(NH4)2Mn3(P2O7)2·2H2O (P21/c): theory against experiment

### Volume
| source | value | notes |
|---|---|---|
| r2SCAN+U+rVV10 | 9.68 Å³/atom | calculated |
| measured | 9.97 Å³/atom | 293 K, diffraction |